Calculated properties

Within PBE, orthorhombic SiGe (space group Pmma) (remark: without LO-TO splitting) is found to have an ω_max(Γ) of 466 1/cm. Measurements on Si0.5Ge0.5 (diamond-type random alloy, Fd-3m) find a highest zone-centre phonon of 490 cm⁻¹ (film, 300 K, Raman scattering).